First-principles data

Measurements on Ge (Fd-3m) find a volume of 22.63 Å³/atom (diffraction). When diamond-cubic Ge (Fd-3m, #227) is calculated with PBE, the mean atomic volume is 23.9 Å³/atom.

We ran PBE on GaAl2As3 (Imm2, #44) and found that its mean atomic volume is 23.7 Å³/atom.

When B3SbAs2 (Imm2) is calculated with PBEsol, the mean atomic volume is 15.0 Å³/atom.

We ran PET-OMat-S (machine-learned potential) on HfZrN (Pmn21, #31) and found that its mean atomic volume is 15.8 Å³/atom.

When AuPdSn2 (P-3m1, #164) is calculated with PET-MAD-S 1.6 (machine-learned potential), the mean atomic volume is 21.4 Å³/atom.

When TiC (Fm-3m) is measured, the volume is 10.13 Å³/atom (diffraction). When rock-salt TiC (Fm-3m, #225) is calculated with PBE, the mean atomic volume is 10.1 Å³/atom.

We ran PBE+D3(BJ) on MoSeTe (Pm, #6) and found that its mean atomic volume is 22.1 Å³/atom.

When Ga4Al2P3As3 (Cm, #8) is calculated with MACE-MPA-0 (machine-learned potential), the mean atomic volume is 22.3 Å³/atom.

Measurements on Si2N2O (Cmc21) find a volume of 11.70 Å³/atom (diffraction). We ran PBEsol on sinoite (Si2N2O) and found that its mean atomic volume is 12.0 Å³/atom.

We ran r²SCAN+D3(BJ) on ordered Zn0.5Cd0.5S (P-4m2, #115) and found that its mean atomic volume is 21.9 Å³/atom.

As measured, YNbO4 (C2/c) has a volume of 12.36 Å³/atom (diffraction). When fergusonite YNbO4 (C2/c, #15) is calculated with PBEsol, the mean atomic volume is 12.1 Å³/atom.

When SnSi2O6 (C2) is calculated with MACE-MPA-0 (machine-learned potential), the mean atomic volume is 14.9 Å³/atom.